NiFe4Ti5 [No. 123] by HSE06 => density of states within about 0.2 eV of the Fermi energy 0.405 states/eV per atom
Mg4In4Ge [Cm] by PET-OMAD-S (machine-learned potential) (remark: without LO-TO splitting) => highest Γ-point phonon frequency 222 cm-1
Cu2ZnSnSe4 [I-42m] by HSE06 => calculated E_gap 0.62 eV [experimental value: Cu2ZnSnSe4 (tetragonal (kesterite or stannite), I-4): band gap = 0.93 eV (300 K, spectroscopic ellipsometry)]
C24H56BiI9N4 [No. 2], under uniaxial strain of +3% in the [010] direction, other dimensions fixed by HISS => calculated E_gap 3.17 eV [experimental value: unstrained C24H56BiI9N4 (P-1): optical gap = 1.58 eV (absorption onset)]